Calculated properties

At the PET-OMat-S (machine-learned potential) level, ordered Zn0.25Cd0.75O (P-43m, #215) ((111) biaxial strain, ε = +0.5%) shows a volume of 15.8 Å³/atom.

At the PBEsol level, AuInSi (I4mm, #107) (in the CuInSi lattice) shows a density of states within about 0.2 eV of the Fermi level of 0.373 states/eV per atom and a mean Fermi velocity of 11.22 10⁵ m/s.

According to RPBE, zincblende GaN has a hole mass (harmonic mean over directions) of 0.365 m_e. In experiments on GaN (phase not stated), the hole mass is 0.6 m_e (4 K).

At the HSE06 level, ordered Sn0.75Si0.25S2 (P-3m1, #164) shows a theoretical smallest direct gap of 2.261 eV.

At the PET-OMat-S (machine-learned potential) level, Co2Ni2Ag (R-3m) shows a bulk modulus of 163 GPa.

At the PET-OMat-S (machine-learned potential) level, AgCrHfS4 (P2/m, #10) (uniaxial strain ε = +1.6% along [100]) shows an energy relative to the unstrained cell of 1.502 meV/atom and a uniaxial stress, positive in tension of 1.450 GPa.

According to MACE-MPA-0 (machine-learned potential), AgIn3 (P4/mmm) has an energy of formation of 0.00 eV/atom.

At the PBE+D3(BJ) level, ordered CdSe0.5Te0.5 (P3m1, #156) shows a theoretical smallest direct gap of 0.255 eV.

According to PBEsol, a sheet of Ge2SbScSe5 (-2% biaxial strain in its plane) (remark: doubtful) has an electron affinity of 3.97 eV.

At the PBEsol level, Hf2ZrSnO8 (Pm, #6) shows a mean distance from the Sn site to its 7 nearest neighbours of 2.164 Å.

At the GW (G0W0 from PBEsol) level, zincblende GaAs (P = 4 GPa) shows a theoretical smallest direct gap of 1.317 eV. Experiment gives GaAs (cubic, F-43m) at ambient pressure a band gap of 1.4 eV (298 K).

At the PBE level, an ultrathin sheet of TiZr2S4Se2 (remark: doubtful) shows a mean electron mass of 0.49 m_e.

According to PBE0@PBE, an ultrathin sheet of ordered Sb2Se0.5Te2.5 (biaxially strained in plane by +0.5%) has an electron affinity of 4.08 eV.

At the r2SCAN level, B3PAs2 (Imm2, #44) shows a hole mass (harmonic mean over directions) of 0.244 m_e.

At the r2SCAN level, Y2O3 (P4_2/mcm, #132) shows a density of 4.701 g/cm³, a mean distance to the nearest neighbour of 2.240 Å, a lattice constant a of 5.346 Å, a lattice constant c of 5.582 Å and a mean distance from the Y site to its 6 nearest neighbours of 2.294 Å. Experiment gives Y2O3 (cubic, Ia-3) a density of 5 g/cm³.

According to PBEsol, Cu2AlGaO4 (P-3m1) has an elastic constant C33 of 538.9 GPa and an elastic constant C44 of 33.46 GPa.

According to revPBE+D3(BJ), zincblende ZnTe has a Poisson's ratio (Hill average) of 0.311, a longitudinal speed of sound in a polycrystal of 3.743 km/s, a transverse speed of sound in a polycrystal of 1.962 km/s and an elastic Debye temperature of 215.8 K. When ZnTe (F-43m) is measured, the Poisson's ratio is 0.31, the longitudinal speed of sound is 3.8 km/s (298 K) and the Debye temperature is 220 K (from elastic constants, from measured elastic constants).

According to WC, SnS2 (I-42d, #122) ((001) biaxial strain, ε = +1.2%) has a theoretical smallest direct gap of 1.758 eV. Experiment gives unstrained SnS2 (CdI2 type (C6), P-3m1) a smallest direct gap of 2.88 eV (direct transition, optical absorption).

According to PET-OMat-S (machine-learned potential), Pb4S3Se (Cmmm) (+1.5% biaxial strain in the (001) plane) has a lowest optical phonon at the zone centre (negative if imaginary) of -49.19 cm⁻¹.

At the PBE level, CuGaW2O8 (P2) (-1.5% biaxial strain in the (001) plane) shows a lattice constant a of 4.598 Å, a lattice constant b of 5.642 Å, a lattice constant c of 5.053 Å, a density of 7.966 g/cm³, a mean distance to the nearest neighbour of 1.899 Å and a shortest distance from O to its first shell of neighbours of 1.824 Å.

At the AM05 level, L10 CoPt (P4/mmm, #123) (non-spin-polarized) (remark: doubtful: it includes the strain energy of another functional's geometry) shows an energy relative to the ferromagnetic start of 315.0 meV per Co atom.

At the PBE level, ordered Cs0.5Rb0.5Cl (P4/mmm, #123) ((001) biaxial strain, ε = -1%) shows a theoretical band gap of 4.94 eV.

At the LDA level, ZrHfSiO6 (P2, #3) (uniaxial strain ε = +3% along [010]) shows a mean electron mass of 0.61 m_e.

At the HSE06 level, Al3PAs2 (P3m1, #156) shows a theoretical band gap of 2.10 eV.